Calculated properties

GaLiZn2Se4 [Amm2] by r2SCAN meta-GGA → hole effective mass m_h* harmonically averaged over directions 0.497 m₀, median energy of optical transitions 5.760 eV
ordered ZnIn0.5Al1.5O4 [Cm] by r2SCAN meta-GGA → average electron effective mass 0.32 m₀
Sn4CoAuPd2 [P-3m1] by PBEsol+DMFT → largest persistent d-electron local moment in the paramagnet 0.314 μ_B, largest instantaneous d-shell magnetic moment 1.404 μ_B, mass enhancement m*/m 1.244
Ni9GdMg2 [R-3m] by LDA (VWN) (remark: doubtful) → net magnetization 0.57 μ_B/atom
Fe4Co2SiGe [P-4m2], +4.5% shear strain between [001] and [100] by PET-OMat-S (machine-learned potential) → E_strained − E_unstrained 9.433 meV per atom, τ 5.923 GPa
AgLa5S8 [I-4], (100) biaxial strain, ε_∥ = +1.6%, ε_⊥ = 0 by MACE-MPA-0 (machine-learned potential) → E_strained − E_unstrained 5.301 meV per atom, mean in-plane normal stress in the tension-positive convention 2.084 GPa
MoY2O6 [Aea2], lattice parameters set to Bi2MoO6 values by r2SCAN meta-GGA → calculated minimum direct band gap 3.161 eV
Hf5MnCo4 [P4/mmm] by PET-OMat-S (machine-learned potential) (remark: without LO-TO splitting) → highest Γ-point phonon frequency 233 cm^-1
NiFe2Si [P4/mmm] by DFT (PBEsol) → C12 253.8 GPa, C13 163.8 GPa, C33 334.0 GPa, C44 120.6 GPa, largest atomic spin magnetic moment 2.021 μ_B, Voigt-Reuss-Hill Poisson ratio ν_VRH 0.376
Ni3Fe4Co [C2] by r2SCAN meta-GGA → average nearest-neighbor distance at the 12-coordinate Co site 2.524 angstrom
YZn2SrTe4 [P2/m] by r2SCAN meta-GGA → Θ_D (elastic) 153.2 K
Al3AgPr [I4mm] by DFT (PBEsol) → net magnetization 0.44 μ_B/atom
Au2In [C2/m] by DFT (PBEsol) → average nearest-neighbor distance at the 12-coordinate Au site 2.987 angstrom
Cu3Cr [Pm-3m], lattice parameters set to CrIr3 values by BEEF-vdW → Θ_D (elastic) 304.7 K
ZrNiO3 [R-3] by rigid-ion Morse (force field) → average volume per atom 11.7 Å^3/atom
Mn2HfCa3O9 [P-3m1] by PBEsol+U → largest atomic spin magnetic moment 2.863 μ_B
PtPd4Cu3 [Pmmm] by r2SCAN meta-GGA → enthalpy of formation -0.09 eV/atom
PbTi5 [Cmmm], -0.5% equibiaxial strain in (001) by r2SCAN meta-GGA → calculated band gap E_g 0.00 eV
K2SI3Br3 [Fmm2], +2.4% biaxial strain in the (001) plane by r²SCAN+D3(BJ) (remark: doubtful) → hole effective mass m_h* harmonically averaged over directions 0.856 m₀
CuMnLi14O9 [P3], +2% equibiaxial strain in (0001) by r²SCAN+rVV10 (remark: doubtful: the cells may be in different spin or electronic states, so their differences needn't come from the stated change) → DOS near E_F (about ±0.4 eV) 0.203 states/eV per atom, spin polarization around the Fermi energy 17.17 %, largest atomic spin magnetic moment 3.750 μ_B
YGeTaO6 [P312] by DFT (PBEsol) → average volume per atom 12.1 Å^3/atom
V3Se4 [P-1] by DFT (PBEsol) → net magnetization 0.00 μ_B/atom
Ti2TaS4Se2 [P3m1] by HSE06+D3(BJ) (remark: doubtful: it includes the strain energy of another functional's geometry) → enthalpy of formation -1.21 eV/atom
InScS2 [R3m], pressurized to 2 GPa by vdW-DF2 → average volume per atom 24.0 Å^3/atom
Ni2CoTaSi5 [Imm2] by PET-OMat-S (machine-learned potential) → enthalpy of formation -0.39 eV/atom
Al2Ti2O7 [C2/m] by r2SCAN meta-GGA → average electron effective mass 1.71 m₀
ThCs2Cl6 [Fm-3m] by r²SCAN+SOC (remark: doubtful: it includes the strain energy of another functional's geometry) → enthalpy of formation -2.45 eV/atom; vs lab value: ThCs2Cl6 (P-3m1): formation enthalpy = -508.7 kcal/mol (298 K, solution calorimetry)
Ba3As2S8 [P-3m1], +0.75% equibiaxial strain in (0001) by r2SCAN meta-GGA → calculated minimum direct band gap 1.625 eV
ordered Cd0.6Zn0.4Se0.6Te0.4 [R3m] by MACE-MPA-0 (machine-learned potential) (remark: without LO-TO splitting) → highest Γ-point phonon frequency 151 cm^-1
W3Nb2 [R-3m] by RPA@r²SCAN → enthalpy of formation -0.05 eV/atom
Mg2GeO4 (magnesium orthogermanate) [C2/m], lattice parameters set to Mg2SnO4 values by HSE06 hybrid DFT (remark: doubtful: a control may not isolate what it is meant to, or may not be quite as described) → calculated minimum direct band gap 4.689 eV, hole effective mass m_h* harmonically averaged over directions 2.374 m₀, median energy of optical transitions 11.82 eV; vs lab value: Mg2GeO4 (spinel, Fd-3m): optical gap = 5.1 eV (film, spectroscopic ellipsometry)
AlNaSe2 [I-42d] by r2SCAN meta-GGA → average volume per atom 26.2 Å^3/atom; vs lab value: AlNaSe2 (C2/c): volume = 24.88 Å³/atom (diffraction)